Formula; Method; Atomic volume [Å^3/atom]; measured
γ-cesium lead iodide; DFT (PBEsol); 43.8; volume = 47.46 Å³/atom (295 K, diffraction)